DFT results

KPb2Cl5 [P21/c, no. 14]
functional: DFT-PBEsol
remark: it relaxed far from the starting structure
volume: 26.8 Å³/atom
experiment: volume = 27.44 Å³/atom (diffraction)

DyCuGe [P63mc, no. 186]
functional: r²SCAN+D3
volume: 18.3 Å³/atom